Computed values

Task: estimate the DFT-r2SCAN result for TlBiSe2 (space group R-3m, #166) (external pressure of 6 GPa).
Answer: cell length a 4.143 angstrom, c-axis length 21.70 angstrom, crystal density 8.823 g/cm^3, average nearest-neighbor distance ⟨dNN⟩ 2.953 angstrom, minimum first-shell distance around Se 2.904 angstrom and distance from Se to its farthest first-shell neighbor 3.098 angstrom
When TlBiSe2 (rhombohedral, R-3m) at ambient pressure is measured, a = 4.24, c = 22.33 Å.

Q: What does DFT-r2SCAN give for Ti3C2Si (space group P63/mmc) (+0.5% uniaxial strain along [1-100])?
A: The cell length a is 3.082 angstrom, the c-axis length is 17.67 angstrom, the crystal density is 4.485 g/cm^3, the average nearest-neighbor distance ⟨dNN⟩ is 2.208 angstrom, the minimum first-shell distance around C is 2.091 angstrom and the distance from C to its farthest first-shell neighbor is 2.195 angstrom.
When unstrained Ti3C2Si (P63/mmc) is measured, a = 3.058, c = 17.623 Å (diffraction) and the density is 4.52 g/cm³ (theoretical density from lattice parameters).

Task: estimate the DFT-PBE result for In5AlN3As3 (space group Cm, #8) ([010] axis strained uniaxially by +2.25%).
Answer: cell length a 14.68 angstrom, b lattice parameter 4.002 angstrom, c-axis length 8.823 angstrom, crystal density 5.753 g/cm^3, average nearest-neighbor distance ⟨dNN⟩ 2.234 angstrom and minimum first-shell distance around Al 1.898 angstrom

Task: estimate the PBE+U result for SrFePO5 (space group C2).
Answer: cell length a 12.55 angstrom, b lattice parameter 7.272 angstrom, c-axis length 7.398 angstrom and β (conventional cell) 90.30 deg

Task: estimate the DFT-r2SCAN result for a two-dimensional (2D) nanosheet of ordered WS0.5Se1.5.
Answer: cell length a 3.282 angstrom, b lattice parameter 5.680 angstrom, average nearest-neighbor distance ⟨dNN⟩ 2.472 angstrom and distance between the outermost atomic planes 3.378 angstrom

Q: What does DFT-PBE give for SrPbZrTiO6 (space group I-4)?
A: The cell length a is 5.703 angstrom, the c-axis length is 8.177 angstrom, the crystal density is 6.616 g/cm^3 and the average nearest-neighbor distance ⟨dNN⟩ is 2.129 angstrom.

Q: What does DFT-PBEsol give for Pb2ZrGeO6 (space group Amm2, #38) ((100) biaxial strain, ε = -1.2%)?
A: The cell length a is 7.677 angstrom, the b lattice parameter is 5.790 angstrom, the c-axis length is 5.976 angstrom, the crystal density is 8.430 g/cm^3, the average nearest-neighbor distance ⟨dNN⟩ is 1.992 angstrom and the minimum first-shell distance around Pb is 2.433 angstrom.

Q: What does PBE+D3(BJ) give for ZrSnS2Se2 (space group P3m1, #156) ([1-100] axis strained uniaxially by +1%)?
A: The cell length a is 3.745 angstrom, the c-axis length is 11.77 angstrom, the crystal density is 5.048 g/cm^3, the average nearest-neighbor distance ⟨dNN⟩ is 2.619 angstrom, the minimum first-shell distance around Sn is 2.601 angstrom and the distance from Sn to its farthest first-shell neighbor is 2.703 angstrom.

Task: estimate the DFT-r2SCAN result for AgCu2Sn (space group R-3m, #166) (external pressure of 4.5 GPa).
Answer: cell length a 4.421 angstrom, c-axis length 21.60 angstrom, crystal density 9.641 g/cm^3, average nearest-neighbor distance ⟨dNN⟩ 2.638 angstrom, minimum first-shell distance around Sn 2.615 angstrom and distance from Sn to its farthest first-shell neighbor 3.244 angstrom

Q: What does rev-vdW-DF2 give for SbBP2 (space group P3m1) (at 3 GPa)?
A: The cell length a is 3.331 angstrom, the c-axis length is 22.88 angstrom, the crystal density is 4.407 g/cm^3, the average nearest-neighbor distance ⟨dNN⟩ is 2.201 angstrom, the minimum first-shell distance around P is 1.923 angstrom and the distance from P to its farthest first-shell neighbor is 2.570 angstrom.

Task: estimate the DFT-PBE result for Zr2Ni3Si (space group P63/mmc).
Answer: cell length a 5.025 angstrom and c-axis length 7.805 angstrom

Task: estimate the DFT-PBE result for MoNi2Si6 (space group P-3m1) (at 5 GPa).
Answer: cell length a 3.718 angstrom, c-axis length 10.37 angstrom, crystal density 5.107 g/cm^3, average nearest-neighbor distance ⟨dNN⟩ 2.331 angstrom and mean bond length between the Ni site and its 8 nearest neighbours 2.321 angstrom

Task: estimate the PBE+D3(BJ) result for 6H-CdI2 (space group P-3m1).
Answer: cell length a 4.241 angstrom, c-axis length 20.50 angstrom, crystal density 5.712 g/cm^3, average nearest-neighbor distance ⟨dNN⟩ 2.998 angstrom, minimum first-shell distance around Cd 2.998 angstrom and distance from Cd to its farthest first-shell neighbor 2.998 angstrom
In experiments on it, a = 4.24, c = 20.52 Å (P-3m1 polytype with c = 20.52 A). In experiments on CdI2 (phase not stated), the density is 5.64 g/cm³.

Q: What does DFT-PBEsol give for K4SnO4 (space group P-1, #2) ((001) biaxial strain, ε = -1%)?
A: The cell length a is 6.422 angstrom, the b lattice parameter is 6.424 angstrom, the c-axis length is 9.848 angstrom, the crystal density is 3.170 g/cm^3, the average nearest-neighbor distance ⟨dNN⟩ is 2.281 angstrom and the minimum first-shell distance around Sn is 1.969 angstrom.
In experiments on unstrained K4SnO4 (P-1), the density is 3.12 g/cm³.

Task: estimate the DFT-r2SCAN result for MoRu (space group P-6m2, #187) (external pressure of 2.5 GPa).
Answer: cell length a 2.745 angstrom, c-axis length 4.415 angstrom, crystal density 11.36 g/cm^3, average nearest-neighbor distance ⟨dNN⟩ 2.717 angstrom, minimum first-shell distance around Ru 2.717 angstrom and distance from Ru to its farthest first-shell neighbor 2.745 angstrom

Q: What does DFT-PBEsol give for Au7Zn (space group P2/m) (+0.75% uniaxial strain along [010])?
A: The cell length a is 4.901 angstrom, the b lattice parameter is 2.942 angstrom, the c-axis length is 9.452 angstrom, the crystal density is 17.96 g/cm^3, the average nearest-neighbor distance ⟨dNN⟩ is 2.800 angstrom and the minimum first-shell distance around Zn is 2.741 angstrom.